| crystal | symmetry | system | theory | remark | result | expt. |
|---|---|---|---|---|---|---|
| PdP2 | C2/c | - | r2SCAN | - | average distance from the P site to its 4 nearest neighbors 2.284 Å | - |
| Ga$_2$SeI$_4$ | I4/mmm | - | PBEsol | - | calculated energy band gap 0.7 eV | - |
| CsYSe$_2$ | P-3m1 | - | PBEsol | - | c$_{13}$ 20.09 GPa; c$_{33}$ 83.74 GPa; c$_{44}$ 18.64 GPa; Poisson's ratio (Voigt–Reuss–Hill average) 0.265; longitudinal wave speed c$_L$ in a polycrystal 3.631 km s⁻¹; aggregate shear-wave velocity V$_S$ 2.054 km s⁻¹ | - |
| HfZr2Cu | P4/mmm | +1.6% biaxial strain in the (001) plane | PBEsol | - | V/N 20 Å³/atom | - |
| Mo2Pb3Sb | Fmm2 | - | HISS | without LO-TO splitting | top zone-centre optical mode 219 cm^-1 | - |
| Rh$_2$PdZn$_3$ | P4/mmm | +0.5% equibiaxial strain in (100) | r2SCAN | without LO-TO splitting | top zone-centre optical mode 225 cm^-1 | - |
| B$_7$P$_2$Bi$_3$Sb$_2$ | R3m | - | PET-MAD-S 1.6 (machine-learned potential) | - | c$_{44}$ 72.87 GPa; Poisson's ratio (Voigt–Reuss–Hill average) 0.184; longitudinal wave speed c$_L$ in a polycrystal 5.486 km s⁻¹; aggregate shear-wave velocity V$_S$ 3.413 km s⁻¹; Debye temperature Θ$_D$ from the average sound velocity 434.0 K | - |
| AuAsO$_2$ | P2$_1$/m | -0.8% equibiaxial strain in (001) | r2SCAN | doubtful: this method may have relaxed the cell to another structure than the given one; without LO-TO splitting | top zone-centre optical mode 747 cm^-1 | - |
| KZnAs | P4/nmm | - | HSE06 | - | V/N 25 Å³/atom | KZnAs (P63/mmc): volume = 26.43 Å³/atom (diffraction) |
| MgCrBr$_6$ | R-3 | - | PBEsol | - | c$_{13}$ 21.74 GPa; c$_{33}$ 61.74 GPa; c$_{44}$ 18.79 GPa; largest on-site spin moment 2.428 μ_B; Poisson's ratio (Voigt–Reuss–Hill average) 0.263; longitudinal wave speed c$_L$ in a polycrystal 3.471 km s⁻¹ | - |
| LiInO$_2$ (lithium indate) | I-42d | - | BLYP | doubtful: it includes the strain energy of another functional's geometry | formation energy from the elements -1.8 eV per atom | - |
| HgSnBiAs | I212121 | - | r2SCAN | - | V/N 33 Å³/atom | - |
| MgZn$_4$Se$_3$Te$_2$ | Cm | -2% equibiaxial strain in (001) | PBEsol | doubtful | average electronic part of the relative permittivity 7.462; directionally averaged long-wavelength refractive index 2.732 | - |
| GaAlB$_2$P$_4$ | Pm | - | PBEsol | - | formation energy from the elements -0.2 eV per atom | - |
| CaBa$_2$Br$_6$ | R-3m | - | PBE0 | - | calculated energy band gap 5.9 eV | - |
| A15 wolfram | - | -0.75% equibiaxial strain in (001) | r2SCAN | - | V/N 16 Å³/atom | unstrained W (Pm-3n): volume = 16.42 Å³/atom (diffraction) |
| Mg2Pb4S3Se3 | Cm | - | vdW-DF-cx | doubtful: it includes the strain energy of another functional's geometry | formation energy from the elements -0.8 eV per atom | - |
| Sr$_5$Al | R32 | - | PBEsol | - | formation energy from the elements 0.1 eV per atom | - |
| Zn$_2$ScAl$_3$O$_8$ | R-3m | - | HSE06 | - | density 4.551 g/cm³; average nearest-neighbour interatomic distance 1.935 Å; a 5.768 Å; length of lattice vector c 14.61 Å; average distance from the Al site to its 6 nearest neighbors 1.926 Å | - |
| NaTlSeTe | I2$_1$2$_1$2$_1$ | constrained to the NaInSeTe lattice | PBEsol | doubtful | average electronic part of the relative permittivity 7.883; directionally averaged long-wavelength refractive index 2.808 | - |
| Pb$_3$SnS$_4$ | P4/mmm | - | r2SCAN | - | a 4.199 Å; length of lattice vector c 11.87 Å; density 6.890 g/cm³; average nearest-neighbour interatomic distance 2.941 Å | - |
| NbMoSe$_3$Te | P3m1 | - | LDA | - | DOS near E$_F$ (about ±0.2 eV) 0.515 states/eV per atom | - |
| CoNi$_3$Cu$_2$ | P2/m | - | r2SCAN | - | DOS near E$_F$ (about ±0.2 eV) 0.782 states/eV per atom; electron spin polarization in an energy window around E$_F$ -60.50 %; largest on-site spin moment 2.087 μ_B | - |
| Rb2FCl | R-3m | - | HSE06 | - | formation energy from the elements -2.4 eV per atom | - |